Calculated properties

compound & symmetry & system & theory & remark & result & experiment \\
\hline
ordered Hf$_{0.4}$Ti$_{0.6}$C & R$\bar{3}$m & biaxial ε$_{∥}$ = +0.5%, (0001) plane & PET-MAD-S 1.6 (machine-learned potential) & - & strain energy per atom 0.908 meV/atom; average in-plane stress (tensile positive) 2.601 GPa & - \\
ordered Mg$_{0.5}$Zn$_{0.5}$O & P4mm & under uniaxial strain of +1.5% in the [001] direction, other dimensions fixed & r²SCAN & - & calculated smallest direct gap 3.510 eV & Mg0.5Zn0.5O (alloy, P63mc): band gap = 4.5 eV (film) \\
Zn3SSe2 & P3m1 & - & optB88-vdW & - & calculated smallest direct gap 1.112 eV & - \\
Nb$_{2}$TiVO$_{8}$ & C2/m & - & PBEsol & - & E$_{f}$ -2.8 eV atom⁻¹ & - \\
Ta2Nb2Mo2C3 & C2/m & -3% biaxial strain in the (001) plane & MACE-MPA-0 (machine-learned potential) & - & average volume per atom 13 A^3/atom & - \\
CrZn$_{2}$Te$_{3}$ & Imm2 & under 1.5 GPa pressure & PBE & - & electronic DOS in a window of about ±0.2 eV centered on the Fermi energy 0.403 states/eV per atom; spin polarization around the Fermi energy 100 %; max. atomic spin moment m$_{s}$ 3.602 μB & - \\
CSi2 & P3m1 & - & PBEsol & - & mass density 2.983 g/cm³; average nearest-neighbor distance ⟨d$_{NN}$⟩ 1.961 Å; length of lattice vector a 3.190 Å; unit cell dimension c 8.610 Å; mean distance d$_{avg}$ of the 4 nearest atoms from the C site 1.923 Å & - \\
SrPbNb$_{2}$O$_{6}$ & P4/mmm & - & r²SCAN & - & electronic DOS in a window of about ±0.2 eV centered on the Fermi energy 0.307 states/eV per atom & - \\
HfZrTi$_{2}$Si$_{4}$ & Pmmm & - & PBEsol & - & E$_{f}$ -0.6 eV atom⁻¹ & - \\
HfZrSn2Se8 & - & sheet & r²SCAN & - & hole effective mass m$_{h}$* harmonically averaged over directions 0.291 m_0 & - \\
R-Nb2O5 & C2/m & +2% biaxial strain in the (001) plane & LDA & - & strain energy per atom 15.02 meV/atom; average in-plane stress (tensile positive) 8.688 GPa & - \\
Ti2W5 & Fmmm & - & EAM (force field) & - & lowest zone-centre optic mode frequency (negative when imaginary) 31.16 cm-1 & - \\
LaYAl2O6 & R32 & -0.5% biaxial strain in the (0001) plane & PBE & - & lowest zone-centre optic mode frequency (negative when imaginary) -88.59 cm-1; one-third of the trace of the high-frequency dielectric tensor 4.463; n$_{∞}$ (orientational average) 2.112; extraordinary minus ordinary refractive index -0.034 & - \\
sinoite (Si$_{2}$N$_{2}$O) & - & biaxial ε$_{∥}$ = -1%, (010) plane & r²SCAN & - & lowest zone-centre optic mode frequency (negative when imaginary) 191.0 cm-1 & - \\
ordered Ga$_{0.75}$Al$_{0.25}$N & P3m1 & uniaxial [0001] strain of +0.8% & PBEsol & - & average volume per atom 11 A^3/atom & - \\
Mg$_{3}$InGaO$_{6}$ & R3m & uniaxial [0001] strain of -1.5% & PBEsol & - & calculated electronic band gap 2.1 eV & - \\
V$_{3}$Mn$_{3}$Sn$_{2}$ & Amm2 & biaxial ε$_{∥}$ = -0.8%, (001) plane & PBEsol & - & calculated electronic band gap 0.0 eV & - \\
TaVN2 & P-3m1 & - & MACE-MPA-0 (machine-learned potential) & - & E$_{f}$ -0.9 eV atom⁻¹ & - \\
NbWO$_{4}$ & Cmmm & uniaxial [100] strain of -0.8% & r²SCAN & - & calculated electronic band gap 0.0 eV & - \\
NaCl & - & uniaxial [111] strain of +1.5% & HSE06@PBE & - & calculated electronic band gap 6.4 eV & unstrained NaCl (Fm-3m): band gap = 8.5 eV \\
ordered Cd$_{0.5}$Hg$_{0.5}$Se & P3m1 & uniaxial [1$\bar{1}$00] strain of -1.2% & PET-OMAD-S (machine-learned potential) & - & average volume per atom 28 A^3/atom & - \\
Li2CuBi & Fm-3m & - & PBE & without LO-TO splitting & highest Γ-point phonon frequency 336 cm-1 & - \\
As2Se3 & - & sheet, +2.4% uniaxial strain in its plane, at right angles to a shortest lattice vector & PBE0@PBE & - & E$_{vac}$ − E$_{VBM}$ 5.9 eV & - \\
In3P2Sb & Imm2 & - & MACE-MPA-0 (machine-learned potential) & - & modulus of rigidity (Hill average) 22.41 GPa; Hill-averaged Young's modulus 59.27 GPa; VRH Poisson's ratio 0.323; empirically estimated Vickers hardness 3.383 GPa; polycrystalline P-wave velocity 4.138 km/s; transverse elastic wave velocity in the polycrystal 2.118 km/s & - \\